Simulation summary

[r2SCAN] Ru2FeTa [Fm-3m]: heat of formation = -0.3 eV atom⁻¹
[PBEsol] Ti2Ru4PtAl3 [R3m], +3% uniaxial strain along [0001], other dimensions held: average DOS within approximately ±0.2 eV of the Fermi level = 0.362 states/eV per atom
[PET-MAD-S 1.6 (machine-learned potential)] CdSiBi2 [P3m1]: cell volume per atom = 35 A^3/atom
[PBEsol] In3GaN3As [Amm2], +1.5% shear strain between [001] and [100]: total energy per atom referenced to zero strain = 0.642 meV atom⁻¹, τ_shear = 0.801 GPa
[MACE-MPA-0+D3(BJ) (machine-learned potential)] NaBiO3 [R3c]: elastic tensor component C44 = 50.87 GPa, Poisson's ratio (Voigt–Reuss–Hill average) = 0.300, polycrystalline P-wave velocity = 4.815 km s⁻¹, isotropic aggregate V_S = 2.572 km s⁻¹, elastic-constant Debye temperature T_D = 359.9 K
[SevenNet-l3i5 (machine-learned potential)] HfZr2SiO8 [Pmm2]: cell volume per atom = 11 A^3/atom
[PBEsol] TiW [P21/m], +0.5% biaxial strain in the (001) plane: cell length a = 2.759 angstrom, unit-cell parameter b = 4.485 angstrom, c-axis length = 5.201 angstrom, crystallographic density D_x = 12.17 g cm⁻³, average nearest-neighbor distance ⟨d_NN⟩ = 2.692 angstrom, minimum distance from W to its nearest neighbors = 2.685 angstrom
[PW91] ordered Mg0.5Cd0.5PbO2 [Pm], +5.4% shear strain between [001] and [010] (remark: doubtful): hole effective mass (harmonic mean over directions) = 2.708 m0
[MACE-MPA-0 (machine-learned potential)] VWN2 [Imm2], +1.6% uniaxial strain along [001]: cell volume per atom = 9 A^3/atom
[PBEsol] Ti2Au3In3 [Amm2]: distance from In to its farthest first-shell neighbor = 3.121 angstrom
[PBE] ordered Al0.75In0.25 [Pm-3m], -1.5% biaxial strain in the (111) plane: cell length a = 4.229 angstrom, crystallographic density D_x = 4.302 g cm⁻³, average nearest-neighbor distance ⟨d_NN⟩ = 2.962 angstrom, minimum distance from In to its nearest neighbors = 2.962 angstrom, distance from In to its farthest first-shell neighbor = 3.018 angstrom, out-of-plane strain ε_⊥ for the (111) orientation = 1.311 %
[PET-OMat-S (machine-learned potential)] ordered Zr0.75Hf0.25O2 [P-4m2], -1% biaxial strain in the (001) plane: total energy per atom referenced to zero strain = 3.948 meV atom⁻¹, average in-plane stress (σ_xx + σ_yy)/2 (tensile > 0) = -5.575 GPa
[RPBE] A15 Nb3Ge [Pm-3n], +1% biaxial strain in the (110) plane: average DOS within approximately ±0.2 eV of the Fermi level = 1.292 states/eV per atom
[PW91] Mg2Pb [Fm-3m]: lowest zone-center optical phonon frequency (negative if imaginary) = 157.8 1/cm
[PBE+D3(BJ)] GaB5N4P2 [P3m1]: average DOS within approximately ±0.4 eV of the Fermi level = 0.071 states/eV per atom
[PBE] LiNbO3-type MgSiO3: hole effective mass (harmonic mean over directions) = 1.825 m0, G_Hill = 137.6 GPa, VRH Young's modulus = 339.8 GPa, elastic tensor component C11 = 445.7 GPa, elastic tensor component C12 = 148.1 GPa; vs measured: MgSiO3 (orthorhombic perovskite (Pbnm), Pnma): shear modulus 175 GPa (300 K, Brillouin light scattering); MgSiO3 (phase not stated): Young's modulus 90 GPa (ceramic)
[SCAN] Au2GeS3 [Imm2]: cell volume per atom = 22 A^3/atom
[HSE06@PBE] GeHf3O8 [Cmmm]: calculated smallest direct gap = 4.128 eV
[SevenNet-0 (machine-learned potential)] Y2PTe2S [P-3m1] (remark: doubtful: it relaxed to a cell whose proportions differ from the given one's by over 8%): elastic tensor component C44 = 52.79 GPa, Poisson's ratio (Voigt–Reuss–Hill average) = 0.310, polycrystalline P-wave velocity = 4.668 km s⁻¹, isotropic aggregate V_S = 2.451 km s⁻¹, elastic-constant Debye temperature T_D = 276.9 K
[PBE+U] Eu3Fe2Rh6B6 [Fmmm]: cell length a = 5.492 angstrom, unit-cell parameter b = 9.894 angstrom, c-axis length = 16.84 angstrom
[PET-OMAD-S (machine-learned potential)] LaGa2N3 [P-3m1]: G_Hill = 89.73 GPa, VRH Young's modulus = 229.7 GPa, elastic tensor component C11 = 358.5 GPa, elastic tensor component C12 = 192.3 GPa, elastic tensor component C13 = -9.32 GPa, elastic tensor component C33 = 503.3 GPa
[EAM (force field)] Fe [Im-3m], +0.8% biaxial strain in the (001) plane: total energy per atom referenced to zero strain = 0.997 meV atom⁻¹, average in-plane stress (σ_xx + σ_yy)/2 (tensile > 0) = 1.715 GPa
[PBEsol] Ga3PAs2 [Pmm2]: hole effective mass (harmonic mean over directions) = 0.123 m0
[PBE] VS2, isolated sheet, on the lattice of MoS2: magnetic moment = 0.3 μB/atom
[SevenNet-0 (machine-learned potential)] ordered Ta0.5Nb0.5P [P3m1] (remark: doubtful: it relaxed to a cell whose proportions differ from the given one's by over 8%): lowest zone-center optical phonon frequency (negative if imaginary) = -39.32 1/cm
[PBE] MnFeAs [P-62m] (remark: doubtful): average DOS within approximately ±0.2 eV of the Fermi level = 0.423 states/eV per atom, near-E_F spin polarization = -27.19 %
[PBEsol] CuAl5 [R-3c], on the lattice of MoAl5: average DOS within approximately ±0.4 eV of the Fermi level = 0.413 states/eV per atom
[PBEsol] Hf4C3N [Cmmm], +1.5% uniaxial strain along [100]: average DOS within approximately ±0.2 eV of the Fermi level = 0.167 states/eV per atom, total energy per atom referenced to zero strain = 3.936 meV atom⁻¹, σ_uniaxial (tensile > 0) = 7.023 GPa
[r2SCAN] ThCoGa4 [Cmcm], -4.5% uniaxial strain along [001]: cell length a = 4.224 angstrom, unit-cell parameter b = 15.76 angstrom, c-axis length = 6.260 angstrom, crystallographic density D_x = 9.082 g cm⁻³, average nearest-neighbor distance ⟨d_NN⟩ = 2.531 angstrom, minimum distance from Ga to its nearest neighbors = 2.297 angstrom
[SevenNet-0 (machine-learned potential)] Nb2PbS [Imm2]: lowest zone-center optical phonon frequency (negative if imaginary) = 53.85 1/cm
[PBE] ordered Ga0.5Al1.5O3 [R-3]: crystallographic density D_x = 4.521 g cm⁻³, average nearest-neighbor distance ⟨d_NN⟩ = 1.883 angstrom, cell length a = 4.868 angstrom, c-axis length = 26.49 angstrom
[SevenNet-0 (machine-learned potential)] HfPt5 [F-43m] (remark: without LO-TO splitting): maximum zone-center phonon frequency (no LO-TO splitting) = 262 1/cm